As measured, Mn4Be3Si3O12S (P-43n) has a = 8.236 Å (diffraction). Calculations on helvite (Mn₄Be₃Si₃O₁₂S) with optB88-vdW yield a lattice constant a of 8.278 Å.
Experiment gives ZnWO4 (P2/c) a volume of 11.07 Å³/atom (293 K, diffraction). With r2SCAN, at 300 K with vibrations, we obtain for monoclinic zinc tungstate a volume of 11.1 Å³ per atom.
When La5Si3 (I4/mcm) is measured, the volume is 28.05 Å³/atom (diffraction). Calculations on La₅Si₃ (I4/mcm, no. 140) with PBE0 yield a volume of 28.0 Å³ per atom.
When ZnErCsTe3 (Cmcm) is measured, the band gap is 2.12 eV (orthorhombic, approximate). Calculations on ZnErCsTe₃ (Cmcm, no. 63) with LAK (remark: 4f levels left out) yield a calculated band gap of 1.89 eV.